{"formula": "CuAuSb2", "sg": "P-3m1", "xc": "DFT-PBEsol", "lattice parameter a [Å]": 4.294, "c [Å]": 5.247, "theoretical density [g/cm^3]": 9.988, "mean NN distance [Å]": 2.688, "minimum nearest-neighbour distance [Å]": 2.623}
{"formula": "Al2GaN3", "sg": "P3m1", "case": "neutral nitrogen monovacancy (V_N) (next to 4 Al), biaxially strained by +2% in the (0001) plane ({111} in cubic notation), cell of 24 atoms, elemental reference states", "xc": "DFT-PBE", "defect formation energy [eV]": 5.31}
{"formula": "1T-TiTe2", "sg": "P-3m1", "case": "sheet, 4 layers", "xc": "PBE+D3(BJ)", "vacuum work function [eV]": 4.83, "experiment": "TiTe2 (1T-CdI2 type, P-3m1): work function 5.5 eV ((001) face, very-low-energy electron diffraction)"}
{"formula": "silicon dioxide", "sg": "Cc", "case": "(010) face, thickness t = 8.8 Å", "xc": "PBE0@PBE", "E_vac − E_CBM [eV]": 4.02, "experiment": "SiO2 (phase not stated): electron affinity 0.9 eV"}